| Crystal | Space group | System | Method | Remark | Result | lab value |
|---|---|---|---|---|---|---|
| Sr2Ir2Sn | Immm | spin-orbit: if heavy | the Boltzmann equation for a metal (r2SCAN, scaled by Ziman's formula, with PBEsol's spin-orbit correction) | - | phonon-limited resistivity at 77 K from the Ziman formula (r2SCAN, including any spin-orbit correction) 9.77 micro-ohm cm | - |
| Ca4CoNi2C5 | C2/m | - | r2SCAN+rVV10 | - | bulk elastic modulus 86 GPa | - |
| Lu2BeO4 | Pnma | - | DFT-HSE06 | - | HSE06 BTE mean free path Λ50 at 50% thermal conductivity accumulation at room temperature 9.2 nm; HSE06-BTE average κ_lat at room temperature with no isotope scattering 2.56 W/m·K; proportion of heat-carrying phonon scattering due to 4-phonon interactions at room temperature (Peierls-Boltzmann equation, HSE06 hybrid functional) 14.2 % | - |
| SrCa2Lu6O12 | P-6 | - | DFT-r2SCAN | - | volume per atom 14 Å^3/atom | - |
| Li3Pd4Sb | Im-3m | - | r2SCAN+rVV10 | - | mass density 8.20 g/cc; formation energy ΔEcp relative to the most competing phases -34 meV atom⁻¹; energy of cohesion 3.74 eV atom⁻¹; total density of states (TDOS) at EF 0.14 per eV per atom | - |
| Zn2Si2SbAs3 | C2 | - | Boltzmann equation in r2SCAN+rVV10 | - | r2SCAN BTE coherent share of κ_lat at room temperature 0.42 %; ratio of maximum to minimum directional lattice thermal conductivity at room temperature from the Boltzmann transport equation with the r2SCAN functional 1.11; smallest principal value of the lattice thermal conductivity tensor at room temperature from the Boltzmann transport equation with r²SCAN 16.42 W/m·K; average phonon broadening relative to mode frequency at room temperature from the BTE with the r2SCAN functional 0.53 %; orientation-averaged phonon thermal conductivity at room temperature from r²SCAN Boltzmann transport calculations 17.11 W/m·K | - |
| BaCu2O2 (001) | I4_1/amd | - | r2SCAN+U | - | surface energy σ 0.8 J m-2 | - |
| Hg2GeSe4 | I-4 | - | r2SCAN's bands fitted to HSE06's (with spin-orbit coupling) | - | Eg used (HSE06+SOC) 1.13 eV | - |
| Ca2Ga6O11 | Pnnm | - | PBE0 | - | calculated smallest valence-to-conduction band separation at the same k-point 5.24 eV; calculated Eg^SOC 5.24 eV; mass density 4.78 g/cc; formation energy ΔEcp relative to the most competing phases 46 meV atom⁻¹ | - |
| Y3Sc2Ge3 | P6_3/mcm | - | DFT-r2SCAN | - | volume per atom 23 Å^3/atom | - |
| NpCuPO | P4/nmm | - | DFT-r2SCAN | - | mass density 9.73 g/cc; formation energy ΔEcp relative to the most competing phases -31 meV atom⁻¹; energy of cohesion 5.52 eV atom⁻¹; total density of states (TDOS) at EF 0.07 per eV per atom | - |
| AgPtO2 | P2/m | - | DFT-r2SCAN | - | mass density 10.24 g/cc; formation energy ΔEcp relative to the most competing phases 22 meV atom⁻¹; energy of cohesion 4.00 eV atom⁻¹ | - |
| Ca3CdSn3 | C2/m | - | DFT-r2SCAN | - | volume per atom 29 Å^3/atom | - |
| AgCd2AlS4 (101) | I-42m | - | DFT-r2SCAN | - | ionization potential 6.0 eV | - |
| Sn3MoO6 | C2/c | - | a photodiode's simulation (drift-diffusion, with HSE06's gap and AMSET on r2SCAN's bands) | - | bandwidth (BW) as a photodiode 2.75 GHz; bandwidth-efficiency product 2.75 GHz; saturation photocurrent per unit area 1191.6 A/cm² | - |
| Mn2VO5 | C2/c | - | DFT-HSE06 | - | calculated band-gap energy 1.6 eV | - |
| Ba4In2O7 | P2_1/c | - | r2SCAN with the gap of HSE06, with independent particles | - | highest principal refractive index n_max (λ → ∞) 1.97; Wemple–DiDomenico oscillator energy 8.4 eV | - |
| TlLaI (001) | P4/nmm | - | r2SCAN+rVV10 | - | vacuum work function 3.5 eV | - |
| YMoN2 (102) | P-1 | - | DFT-r2SCAN | perhaps lowered by a distortion | surface energy σ 1.1 J m-2 | - |
| La3Au3Sb4 | I-43d | - | DFT-HSE06 | - | calculated smallest valence-to-conduction band separation at the same k-point 1.02 eV | smallest direct gap 0.7 eV (polycrystal, optical reflectivity) |
| ScAlCO | R-3m | temperature: 300, mass of: O, mass: 160.0 | Boltzmann equation in r2SCAN, with O's mass set to 160 | - | relative coherence contribution to the lattice thermal conductivity at room temperature (BTE, r2SCAN, one element's mass changed) 1.80 %; r2SCAN BTE 4ph share of heat-carrying phonon scattering at room temperature with mass substitution on one element 5.4 %; mean free path above which phonons carry half of the heat at room temperature (Boltzmann transport equation, r²SCAN, altered mass for one element) 40.8 nm; κL along a at room temperature (BTE, r2SCAN, one element's mass modified) 13.57 W/m·K; κL along b at room temperature (r2SCAN, phonon BTE, modified mass for one element) 13.57 W/m·K; c-axis lattice thermal conductivity at room temperature from the Boltzmann transport equation in r2SCAN with the atomic mass of one element altered 9.37 W/m·K | - |
| PrPd2O4 | I4_1/a | wavelength: 633, thickness: 10 | DFT-PBEsol | - | ⟨σ_abs⟩/V over the 400–700 nm band for a small sphere in H₂O 7.1 μm² per μm³; ⟨σ_abs⟩/V over the 700–1350 nm band for a small sphere in H₂O 11.8 μm² per μm³; mean interband contribution to Im ε between 800 and 2500 nm 4.58 | - |
| ZnBeTe2 | I-42d | bands: hse06, direction: fastest, kelvin: 300, field: 100, length: 50, deformation: 0.5 | ensemble Monte Carlo (on r2SCAN's valleys corrected by HSE06, with an input set by hand) | with an input chosen by hand, with couplings borrowed from higher states | maximum electron drift velocity 1.18 10⁷ cm/s; field E at which electron vd reaches 90% of v_max 37 kV/cm; percentage fall in electron velocity from its maximum on doubling the field 9 %; v_drift (electrons, F = 100 kV/cm) 1.12 10⁷ cm/s; electron ⟨E⟩ at 100 kV/cm 0.366 eV; average electron velocity over the first 50 nm at 100 kV/cm 1.56 10⁷ cm/s | - |
| KTl(CN)4 | I4_1/a | - | the Bethe-Salpeter equation for an X-ray absorption spectrum (on r2SCAN's bands) | - | N K-edge XANES first-peak cross section (BSE) 9.91 Mb | - |